{"formula": "BaMoP2O8", "sg": "C2/m", "case": "+1.6% biaxial strain in the (001) plane", "xc": "PBE", "remark": "doubtful: differences from other cells or methods may come from unequal k-meshes, smearings or other settings", "largest local magnetic moment (spin contribution) [μB]": 1.563, "observed": "BaMoP2O8 (C2/m): ordered moment = 1.42 μB (for Mo, with a calculated covalent form factor, at 1.5 K, by neutron diffraction, on a powder)"}
{"formula": "Ge₂WZr", "sg": "Immm, no. 71", "xc": "PET-OMat-S (machine-learned potential)", "remark": "without LO-TO splitting", "highest-frequency Γ mode without LO–TO splitting [cm^-1]": 257}
{"formula": "InMg", "sg": "P-6m2, no. 187", "xc": "PBE", "remark": "without LO-TO splitting", "highest-frequency Γ mode without LO–TO splitting [cm^-1]": 217}
{"formula": "AlGa5N6", "sg": "Cm", "xc": "PET-OMAD-S (machine-learned potential)", "remark": "without LO-TO splitting", "highest-frequency Γ mode without LO–TO splitting [cm^-1]": 713}
{"formula": "HgSiBi2", "sg": "P3m1", "xc": "PET-OMAD-S (machine-learned potential)", "average volume per atom [Å³ per atom]": 33.9}
{"formula": "GeSiO4", "sg": "P-421m", "xc": "RPBE", "harmonic average of the effective mass of holes over crystal directions [m0]": 1.313}
{"formula": "GaAl2N3", "sg": "Immm", "case": "-0.8% uniaxial strain along [100]", "xc": "PBEsol+D3(BJ)", "electron band mass [m0]": 0.38}
{"formula": "Ba₂O₆RuTi", "sg": "P4/mmm, no. 123", "case": "(001) plane strained biaxially by -1.5%, remaining dimensions unchanged", "xc": "PET-OMat-S (machine-learned potential)", "energy difference ΔE with respect to the unstrained lattice [meV atom⁻¹]": 7.329, "average in-plane stress (tensile positive) [GPa]": -6.203}